DFT results

monoclinic CrCl3
functional: revPBE
remark: it relaxed far from the starting structure
cell volume per atom: 32.6 Å³ per atom
measured: CrCl3 (P3212): volume 22.60 Å³/atom (diffraction)

AuRbCl4 (C2/c)
functional: optB88-vdW
cell volume per atom: 28.6 Å³ per atom
measured: volume 29.33 Å³/atom (diffraction)

Cr5B3 (I4/mcm)
functional: r2SCAN+D3
magnetic moment per atom: 0.00 μB/atom

ordoñezite (ZnSb2O6)
functional: optB88-vdW
cell volume per atom: 11.7 Å³ per atom
measured: volume 11.19 Å³/atom (diffraction)